Simulation summary

formula  space group  case  theory  remark  result  measured
diindium tritelluride  R-3m, no. 166  free-standing 2D crystal, 1-layer slab  vdW-DF-cx  -  energy of cleavage 0.43 J m-2  -
ordered Mg$_{0.8}$Zn$_{0.2}$O  C2/m, no. 12  -  GGA-PBEsol  -  shortest interatomic distance d$_{min}$ 2.094 angstrom  -
ReMoS$_4$  Pm, no. 6  free-standing 2D crystal, 1-layer slab  rev-vdW-DF2  -  energy of cleavage 0.42 J m-2  -
indium(III) antimonide  -  thin film exposing the (110) face, thickness of about 11 Å, with substitution of the outermost Sb by Bi  r²SCAN  -  calculated minimum vertical band gap 0.851 eV  -
ordered Si$_{0.5}$Ge$_{0.5}$O$_2$  Pnc2, no. 30  -  rSCAN  -  calculated band gap 4.09 eV  -
antifluorite disodium selenide (110) surface  -  thickness t = 19.3 Å  GGA-PBEsol  -  conduction band minimum below the vacuum level 2.68 eV  -
Bi$_2$MnTe$_4$  R-3m, no. 166  I$_{\mathrm{Te}}$ center (next to 3 Mn), 1 of 16 replaced  LDA  doubtful: the moment doesn't fit the electron count, so bands are partly filled on this k-mesh  calculated largest gap near E$_F$ 0.388 eV; calculated occupied-unoccupied gap 0.000 eV  undoped Bi2MnTe4 (R-3m): band gap = 0.17 eV (single crystal, 30 K, infrared interband onset)
Sn2SeS3  P-3m1  -  r²SCAN+rVV10  -  calculated band gap 1.28 eV  -